- SnGe3 (P-6m2), +2% isotropic strain within the (0001) plane: PBEsol volume 26.5 Å³ per atom
- Mg3Se2Te (P3m1), +0.75% isotropic strain within the (0001) plane: WC volume 29.0 Å³ per atom
- 4H-ZnS: PBE volume 20.2 Å³ per atom [lab value: volume 19.81 Å³/atom (4-layer polytype, diffraction)]
- MgZn3Se4 (Pmm2): LAK volume 24.5 Å³ per atom
- CrMo2TaN4 (P3m1), under 6 GPa: PBEsol (remark: doubtful) volume 9.5 Å³ per atom
- Rb5Cl4I (P4/mmm): PET-OMAD-S (machine-learned potential) volume 36.6 Å³ per atom
- V2ZrCo2 (I4/mmm): PBEsol volume 14.3 Å³ per atom
- Ta3ZrSi4 (Pmm2), under 4.5 GPa: PBEsol volume 15.5 Å³ per atom
- moissanite-6H (SiC), -0.8% isotropic strain within the (0001) plane: Vashishta (force field) volume 10.2 Å³ per atom [lab value: unstrained SiC (6-layer polytype, P63mc): volume 10.36 Å³/atom (diffraction)]
- K2PdC2 (P-3m1), -0.75% biaxial strain in the (10-10) plane: PBE volume 24.6 Å³ per atom
- TiSTe (P-6m2): optB86b-vdW volume 22.4 Å³ per atom
- mawbyite (H2PbFe2As2O10), -1% isotropic strain within the (100) plane: PBE volume 11.9 Å³ per atom [lab value: unstrained H2PbFe2As2O10 (C2/m): volume 11.50 Å³/atom (diffraction)]
- MgZnO2 (Cm): PBEsol volume 11.8 Å³ per atom
- Fe2CoPd (Pmmm): MACE-MPA-0 (machine-learned potential) volume 12.8 Å³ per atom
- GeO2 (I4_1/amd): PET-OMat-S (machine-learned potential) volume 10.8 Å³ per atom [lab value: GeO2 (P42/mnm): volume 9.22 Å³/atom (diffraction)]
- GaSc4YN6 (Cm), +0.5% isotropic strain within the (100) plane: PBEsol volume 11.6 Å³ per atom
- TaWC2 (P4/mmm): rSCAN volume 10.7 Å³ per atom
- Cu5Ni4Co (P-6m2), +3% isotropic strain within the (0001) plane: PET-OMat-S (machine-learned potential) volume 11.7 Å³ per atom
- MgGeSi2P4 (I-4): PET-OMat-S (machine-learned potential) volume 21.0 Å³ per atom
- Al2B3N4As (Cm): PBEsol volume 9.0 Å³ per atom
- Hf3ZrTa2N6 (C2), -1.2% uniaxial strain along [001]: PET-OMAD-S (machine-learned potential) volume 11.0 Å³ per atom
- PdPtTe2 (P-3m1): MACE-MPA-0 (machine-learned potential) volume 22.5 Å³ per atom
- AuCsBr2Cl (Cm), under 1 GPa: SevenNet-l3i5 (machine-learned potential) (remark: doubtful) volume 32.8 Å³ per atom
- Ni3PtCo3Fe (P-4m2): PBE volume 11.7 Å³ per atom
- Ti3HfSi2Ge2 (Pm), -1% axial strain in the [100] direction: PBEsol volume 15.6 Å³ per atom
- PbSnSSe (P3m1): PBE volume 29.2 Å³ per atom
- WAl5 (P6322), -0.8% uniaxial strain along [0001]: PET-MAD-S 1.6 (machine-learned potential) volume 15.0 Å³ per atom
- AlInSc2N4 (R-3m), +2% axial strain in the [0001] direction: PBEsol volume 11.0 Å³ per atom
- SnGeSi2O8 (Cmm2), -1% biaxial strain in the (001) plane: rigid-ion Morse (force field) volume 9.3 Å³ per atom
- IrP2 (P21/c): PET-OMat-S+D3(BJ) (machine-learned potential) volume 15.0 Å³ per atom
- Sr2ZrHfO6 (I4/m): PBEsol volume 13.6 Å³ per atom
- LuYOsAu (F-43m): PBE volume 20.8 Å³ per atom